DFT results

According to PBEsol+DMFT, MnCoSn [I4mm] has a largest persistent d-electron local moment in the paramagnet of 3.231 μ_B and a largest unscreened (instantaneous) d-shell local moment of 3.429 μ_B.
According to AM05, hexagonal V₂CSb [P6₃/mmc] has an average volume per atom of 13.3 A^3/atom.
According to HSE06 hybrid DFT, monoclinic Pt₆Rh₂CoSc₃ [C2/m] (-1.2% biaxial strain in the (001) plane) has an average volume per atom of 15.1 A^3/atom.
At the HSE06 hybrid DFT level, tetragonal Ga₆NiLi [P4/mmm] shows an enthalpy of formation of -0.22 eV per atom.
According to PBE0@PBE, orthorhombic HfY₂O₅ [Cmcm] (+2.4% biaxial strain in the (001) plane, other dimensions held) has a theoretical E_gap of 6.44 eV.
According to HSE06@PBE, hexagonal AuYO₂ [P6₃/mmc] (-0.5% biaxial strain in the (0001) plane) has a theoretical E_gap of 3.40 eV.
At the EV93 level, monoclinic Cu₂₁Ir₂Ni [P2/m] shows a theoretical E_gap of 0.00 eV.
At the optB88-vdW level, ZrGe [P63/mmc] shows an enthalpy of formation of -0.61 eV per atom.
According to DFT (PBEsol), hexagonal sodium carbonate [P6₃/mmc] (-0.5% biaxial strain in the (0001) plane) has an average volume per atom of 12.2 A^3/atom. Measurements on unstrained Na2CO3 (C2/m) find a volume of 11.56 Å³/atom (295 K, diffraction).
According to r2SCAN meta-GGA, CoPtNi2Si4 [Pm] (+2% uniaxial strain along [100]) (remark: doubtful) has a strain-induced change in total energy of 2.867 meV/atom.
According to DFT (PBEsol), layered perovskite MoSr₂O₄ [I4/mmm] has a density of states within about 0.2 eV of the Fermi energy of 0.371 states/eV per atom.
According to DFT (PBEsol), In2Cu2BiSb [P-4m2] has an enthalpy of formation of 0.05 eV per atom.
According to PET-MAD-S 1.6 (machine-learned potential), tetragonal ZnCuScMg [P4₂/mmc] has an average volume per atom of 17.1 A^3/atom.
At the HSE06 hybrid DFT level, hexagonal BaHSeBr [P6₃mc] shows an enthalpy of formation of -1.50 eV per atom.
According to r2SCAN meta-GGA, Ba2Pd3 [R-3m] has a volumetric mass density of 6.828 g cm⁻³, an average distance from each atom to its closest neighbor of 2.970 angstrom, a unit-cell parameter a of 4.492 angstrom, a cell length c of 24.80 angstrom and an average distance from the Pd site to its first coordination shell of 2.907 angstrom.
At the DFT (PBEsol) level, Ag10Te4SeS [C2] (at 4.5 GPa) shows a density of states within about 0.4 eV of the Fermi energy of 0.355 states/eV per atom.
According to r2SCAN meta-GGA, cubic CuIr₄Ti [F4̄3m] (remark: without LO-TO splitting) has a maximum zone-center phonon frequency (no LO-TO splitting) of 308 cm⁻¹.
At the MACE-MPA-0 (machine-learned potential) level, trigonal Co₇Cu₅ [P3m1] shows an elastic stiffness coefficient c44 of 51.51 GPa, an isotropic Poisson ratio (VRH) of 0.322, a polycrystalline longitudinal sound velocity of 5.300 km s⁻¹, a S-wave velocity of the polycrystalline material of 2.715 km s⁻¹ and a Debye temperature from elastic constants of 403.1 K.
At the OFR2 level, Pt3In7 [Im-3m] (remark: doubtful: it includes the strain energy of another functional's geometry) shows an enthalpy of formation of -0.49 eV per atom.
According to DFT (PBEsol), orthorhombic In₆CuCo₅ [Cmmm] has a density of states within about 0.4 eV of the Fermi energy of 0.728 states/eV per atom, a spin polarization around the Fermi energy of -14.57 %, a Hill-averaged shear modulus GH of 51.57 GPa, an E_Hill of 137.7 GPa, a maximum spin magnetic moment on a single atom of 0.655 μ_B and an isotropic Poisson ratio (VRH) of 0.335.
According to DFT (PBEsol), TaMn2In [P4/mmm] (spins alternating (001) planes) has a net magnetization of 0.00 μB/atom.
According to MACE-MPA-0 (machine-learned potential), monoclinic Ga₅InAl₂As₇Sb [Pm] (-0.5% uniaxial strain along [001]) has an average volume per atom of 25.0 A^3/atom.
According to DFT (PBEsol), tetragonal Co₆NiTi [I4/mmm] has an average volume per atom of 10.8 A^3/atom.
At the r2SCAN+D3(BJ) level, orthorhombic CdMg₃CsP₃ [Pmm2] (on the lattice of CsMg3CdAs3) (remark: doubtful) shows a conduction-band effective mass of 0.37 m0.
At the BEEF-vdW level, rhombohedral CdAg₂AuSc₄ [R3̄m] shows an enthalpy of formation of -0.37 eV per atom.
According to r2SCAN meta-GGA, rhombohedral Sn₃S₂SeTe₃ [R3] (remark: doubtful: it includes the strain energy of another functional's geometry) has an enthalpy of formation of -0.24 eV per atom.
At the B3PW91 level, Sr2SiO4 [I4/mmm] shows a theoretical E_gap of 6.10 eV.
According to r2SCAN+D3(BJ), monoclinic thionyl chloride [P2₁/c] (at 4 GPa) has an average volume per atom of 18.7 A^3/atom.
At the DFT (PBEsol) level, orthorhombic AgCaSrN [Cmcm] shows a theoretical E_gap of 0.00 eV.
At the r2SCAN+D3(BJ) level, rhombohedral ytterbium oxychloride [R3̄m] (-2% uniaxial strain along [11-20]) shows a conduction-band effective mass of 1.20 m0.
According to DFT (PBEsol), monoclinic PdCuSc₃ [P2/m] has a bulk modulus B of 86 GPa.
At the PET-OMat-S (machine-learned potential) level, cubic Ni₃MnS₄ [P4̄3m] shows an enthalpy of formation of -0.51 eV per atom.